monoclinic ordered Hf0.25Zr0.75O2 (space group Pm), +2.4% (001) biaxial strain | PBEsol | unit cell dimension a: 5.507 Å | lattice constant b: 3.493 Å | lattice parameter c: 7.464 Å | calculated density: 6.710 g cm⁻³ | mean nearest-neighbor separation: 2.075 Å | shortest Zr–X distance (X in the first shell): 2.047 Å
4H-Ge (space group P63/mmc), +1% biaxial strain in the (0001) plane | PBEsol | unit cell dimension a: 4.057 Å | lattice parameter c: 13.09 Å | calculated density: 5.168 g cm⁻³ | mean nearest-neighbor separation: 2.467 Å | shortest Ge–X distance (X in the first shell): 2.459 Å | maximum first-shell bond length around germanium: 2.483 Å; vs lab value: unstrained Ge (4-layer polytype, P63/mmc): a = 3.99, c = 13.107 Å (powder X-ray diffraction refinement); unstrained Ge (Fd-3m): density 5.33 g/cm³ (300 K)
trigonal Hf4S5SeTe2 (space group P3m1), 2 GPa | PBE+D3(BJ) | unit cell dimension a: 3.551 Å | lattice parameter c: 24.59 Å | calculated density: 7.471 g cm⁻³ | mean nearest-neighbor separation: 2.607 Å
orthorhombic Ba3O9Ti2Zr (space group Amm2) | r2SCAN | unit cell dimension a: 4.081 Å | lattice constant b: 5.746 Å | lattice parameter c: 17.25 Å | calculated density: 6.101 g cm⁻³ | mean nearest-neighbor separation: 2.142 Å | shortest Ti–X distance (X in the first shell): 1.898 Å
trigonal MoNbS3Se (space group P3m1) | PBE+D3(BJ) | unit cell dimension a: 3.258 Å | lattice parameter c: 12.07 Å | calculated density: 5.446 g cm⁻³ | mean nearest-neighbor separation: 2.453 Å | shortest Se–X distance (X in the first shell): 2.534 Å | maximum first-shell bond length around selenium: 2.534 Å
tetragonal copper gallium oxide (CuGaO2) (space group I4mm), 16 GPa | r2SCAN+D3(BJ) | unit cell dimension a: 3.851 Å | lattice parameter c: 5.609 Å | calculated density: 6.599 g cm⁻³ | mean nearest-neighbor separation: 1.935 Å | shortest Cu–X distance (X in the first shell): 1.926 Å | maximum first-shell bond length around copper: 1.926 Å; vs lab value: CuGaO2 (R-3m) at ambient pressure: density 6.034 g/cm³ (X-ray)
rhombohedral cadmium tin phosphide (CdSnP2) (space group R3m), +1.5% [0001] uniaxial strain | PBEsol | unit cell dimension a: 4.153 Å | lattice parameter c: 20.51 Å | calculated density: 4.766 g cm⁻³ | mean nearest-neighbor separation: 2.506 Å | shortest Cd–X distance (X in the first shell): 2.489 Å | maximum first-shell bond length around cadmium: 2.651 Å; vs lab value: unstrained CdSnP2 (chalcopyrite, I-42d): density 4.853 g/cm³ (X-ray)
trigonal ordered In0.5Ga0.5As (space group P3m1), +1.5% (11-20) biaxial strain | r2SCAN | unit cell dimension a: 4.189 Å | lattice parameter c: 6.967 Å | calculated density: 5.309 g cm⁻³ | mean nearest-neighbor separation: 2.524 Å | shortest In–X distance (X in the first shell): 2.605 Å | maximum first-shell bond length around indium: 2.677 Å